MgZnO2 (P63mc), at 1.5 GPa
functional: DFT-PBEsol
cell volume per atom: 11.7 A^3/atom

Ag2ZnGeS2Te2 (Fmm2, orthorhombic)
functional: HISS
cell volume per atom: 25.7 A^3/atom

Pt (Fm-3m, cubic), +1% uniaxial strain along [001]
functional: OFR2
cell volume per atom: 15.1 A^3/atom
experiment: unstrained Pt (Fm-3m): volume = 15.09 Å³/atom (diffraction)

ordered Mg0.75Cd0.25O (P-6m2, hexagonal)
functional: BEEF-vdW
cell volume per atom: 13.0 A^3/atom

HfPtAg2 (I4/mmm, tetragonal)
functional: HISS
cell volume per atom: 17.3 A^3/atom

La2PtCu (Amm2)
functional: mBEEF
cell volume per atom: 24.7 A^3/atom

BaMg (Pmma, orthorhombic)
functional: DFT-r2SCAN
cell volume per atom: 42.0 A^3/atom

GeSe2 (I-42d, tetragonal), +3% biaxial strain in the (110) plane
functional: DFT-PBEsol
cell volume per atom: 27.6 A^3/atom

ZrRhPdAl (I-4m2, tetragonal)
functional: DFT (LDA)
cell volume per atom: 15.4 A^3/atom

TiTaNb2 (F-43m, cubic)
functional: BEEF-vdW
cell volume per atom: 17.9 A^3/atom

Ti2NbSi2 (P4/mbm, tetragonal)
functional: DFT-HSE06
cell volume per atom: 15.2 A^3/atom

ordered Ta0.5Nb0.5Sb (Pmm2, orthorhombic)
functional: PET-MAD-S 1.6 (machine-learned potential)
cell volume per atom: 21.4 A^3/atom